First-principles data

GGA-PBEsol run on InAl3O6 (space group Cm), -2.25% biaxial strain in the (100) plane, other dimensions held finished: conduction-band effective mass = 0.35 m_e
GGA-PBE run on monoclinic indium chromium vanadium oxide InCrV2O8 (space group C2/m, monoclinic), (001) in-plane biaxial strain of -3% finished: magnetic moment = 0.2 μ_B/atom
GFN1-xTB (tight binding) run on InN (space group F-43m), -4.5% biaxial strain in the (001) plane, other dimensions held finished: ΔE vs. the undeformed cell = 42.01 meV per atom, mean in-plane stress σ∥ (positive = tensile) = -9.529 GPa
HSE06@PBE run on cadmium bromide CdBr2, two-dimensional crystal finished: calculated energy gap = 4.3 eV
PET-OMat-S (machine-learned potential) run on trigonal SnSi3C2Ge2 (space group P3m1, trigonal) (remark: without LO-TO splitting) finished: ω_max(Γ) = 705 cm⁻¹
GGA-PBE run on tetragonal mercury gallium sulfide HgGa2S4 (space group P-42m, tetragonal) finished: mean atomic volume = 24 Å³/atom; vs experiment: HgGa2S4 (I-4): volume 22.21 Å³/atom (diffraction)
GGA-PBEsol run on rhombohedral cadmium zinc oxide CdZnO2 (space group R3m, rhombohedral) finished: mean atomic volume = 14 Å³/atom
GGA-PBE run on hexagonal Si (space group P63/mmc, hexagonal) finished: mean atomic volume = 14 Å³/atom; vs experiment: Si (Fd-3m): volume 20.02 Å³/atom (diffraction)
PET-OMat-S (machine-learned potential) run on SnPbGe2Si16 (space group Pm), +3% biaxial strain in the (001) plane finished: ΔE vs. the undeformed cell = 19.74 meV per atom, mean in-plane stress σ∥ (positive = tensile) = 4.436 GPa
SevenNet-0 (machine-learned potential) run on monoclinic cadmium gallium tin oxide Cd3Ga2SnO8 (space group Cm, monoclinic), +2.4% (001) biaxial strain, out-of-plane dimension fixed finished: ΔE vs. the undeformed cell = 13.79 meV per atom, mean in-plane stress σ∥ (positive = tensile) = 6.498 GPa
PET-OMat-S (machine-learned potential) run on monoclinic AlB5P6 (space group Cm, monoclinic), under uniaxial strain of +1.6% in the [100] direction finished: ΔE vs. the undeformed cell = 2.656 meV per atom, axial stress under uniaxial loading (tensile positive) = 4.054 GPa
MACE-MPA-0 (machine-learned potential) run on rhombohedral FeCuC2O6 (space group R-3, rhombohedral) finished: lowest ω_opt(Γ) (< 0 if imaginary) = 97.33 cm⁻¹
PET-OMat-S (machine-learned potential) run on orthorhombic intermetallic TiW (space group Cmmm, orthorhombic) (remark: without LO-TO splitting) finished: ω_max(Γ) = 211 cm⁻¹
GGA-PBE run on MgAl2PbO6 (space group P4/mmm) finished: density = 5.951 g/cm^3, mean distance to the closest neighbouring atom = 2.016 Å, length of lattice vector a = 3.750 Å, cell length c = 7.570 Å, mean distance between the magnesium site and the 12 closest atoms = 2.596 Å
GGA-PBEsol run on Si2GeSn (space group P-4m2), +2.4% biaxial strain in the (001) plane, other dimensions held (remark: doubtful: the gap is so narrow that the bands may be crossed or inverted) finished: calculated smallest direct gap = 0.080 eV
MACE-MPA-0 (machine-learned potential) run on Cu2InAlO4 (space group P-3m1) finished: lowest ω_opt(Γ) (< 0 if imaginary) = 48.39 cm⁻¹